DFT results

- Al2 Mg1 O6 Si1 (space group #164), (0001) in-plane biaxial strain of +1.5%: PBEsol+D3(BJ) average electron effective mass 0.45 m0
- C1 Hf1 N1 Nb1 (space group #160): DFT (PBEsol) (remark: doubtful) unit-cell edge length c 15.59 Å, ⟨d⟩ from the Hf site to its 6 NNs 2.256 Å
- ordered Sn0.5Ge0.5 (space group #194): GFN1-xTB (tight binding) cell volume per atom 21 Å^3/atom
- Hg3 S2 Te1 (space group #156): WC formation energy from the elements -0.1 eV per atom
- Cd1 Mn1 Te2 (space group #122), pressure: 1.5 GPa: DFT (PBE) highest spin moment of any atom 4.110 Bohr magnetons
- ordered Hf0.125Ti0.875Si (space group #47), -0.8% axial strain in the [010] direction: DFT (PBE) calculated E_gap 0.0 eV
- InAl2As3 (space group P3m1), +1.6% uniaxial strain along [0001]: PBE0 calculated E_gap 2.2 eV
- ordered Hf0.5Zr0.5O2 (space group #115), pressure: 3 GPa: PBE0@PBE calculated smallest valence-to-conduction band gap at the same k-point 7.131 eV
- Al3 As3 Ga1 Sb1 (space group #160): PET-MAD-S 1.6+D3(BJ) (machine-learned potential) (remark: without LO-TO splitting) highest-frequency Γ mode without LO–TO splitting 382 cm-1
- Ga1 N4 Sc2 Y1 (space group #44): DFT (PBEsol) (remark: doubtful: the gap is so narrow that the bands may be inverted) orientationally averaged effective hole mass (harmonic average) 0.367 m0
- Br6 Mg1 Pb2 (space group #164): HSE06@PBE calculated smallest valence-to-conduction band gap at the same k-point 3.864 eV
- Pd1 Pt1 Se2 Te2 (space group #6): PET-OMAD-S (machine-learned potential) bulk modulus K 71 GPa
- Se2 Sn1, two-dimensional (2D) nanosheet: PET-OMAD-S (machine-learned potential) mean 2D Young's modulus 52.66 N/m
- Ag1 Nb3 Pt1 W3 (space group #47), lattice fixed to that of W3Mo3PtAg: DFT (r2SCAN) mean nearest-neighbour distance 2.782 Å, ⟨d⟩ from the Nb site to its 12 NNs 2.813 Å
- MnFePd3Co3 (space group P2/m): MACE-MPA-0 (machine-learned potential) bulk modulus K 164 GPa
- ordered Mg0.5Hg0.5F2 (space group #65): GLLB-SC calculated smallest valence-to-conduction band gap at the same k-point 4.904 eV
- ordered Hf0.25Ti0.75O2 (space group #12), under +3.6% shear between [001] and [010]: DFT (PBE) (remark: doubtful) average electron effective mass 0.97 m0
- Ag1 Br2 In1 (space group #164), (0001) in-plane biaxial strain of +1.5%: B3LYP calculated E_gap 2.7 eV
- skutterudite EuOs4Sb12, uniaxially strained by +3% along [111], zero transverse strain: DFT (PBE) magnetic moment per atom 0.4 μ_B/atom; vs measured: unstrained EuOs4Sb12 (filled skutterudite, Im-3): saturation moment per atom 0.353 μB (single crystal, printed per Eu)
- TaTe2 (space group P63/mmc): vdW-DF-C09 cell volume per atom 27 Å^3/atom; vs measured: TaTe2 (C2/m): volume 26.32 Å³/atom (diffraction)
- Li5HfP3 (space group C2/c): PET-OMat-S (machine-learned potential) arithmetic mean of the Voigt and Reuss shear moduli 31.62 GPa, Young's modulus (Voigt–Reuss–Hill average) 77.23 GPa, Poisson's ratio (Voigt–Reuss–Hill average) 0.221, isotropic aggregate VP 5.244 km s⁻¹, polycrystalline shear wave velocity 3.137 km s⁻¹, elastic-constant Debye temperature TD 397.5 K
- Ge2 Si2 Ta3 W1 (space group #6): DFT (PBEsol) electronic DOS in a window of about ±0.2 eV centered on the Fermi energy 0.441 states/eV per atom
- In1 Se1, two-dimensional (2D) nanosheet: DFT (PBE) calculated smallest valence-to-conduction band gap at the same k-point 1.839 eV
- In3GaAsSb3 (space group Pmm2), +3.6% shear strain between [100] and [010]: DFT (r2SCAN) calculated E_gap 0.0 eV